r2SCAN predicts that ReCoSi [Imma] has an elastic shear modulus of 186 GPa and an elastic modulus of 468 GPa.
HSE06 gives KMgBr3 [R3m] a net magnetic moment μ of 0.00 Bohr magnetons per atom.
HSE06 predicts that lead carbonate [R3m] has a computed minimum direct band gap of 4.95 eV. When PbCO3 (Pnma) is measured, the band gap is 4.4 eV.
PBE gives Sc5Si3 [I4/mcm] a ΔEf of -0.71 eV per atom. Measurements on Sc5Si3 (P63/mcm) find a formation enthalpy of -719.1 kJ/mol (solute-solvent drop calorimetry at 1473 K).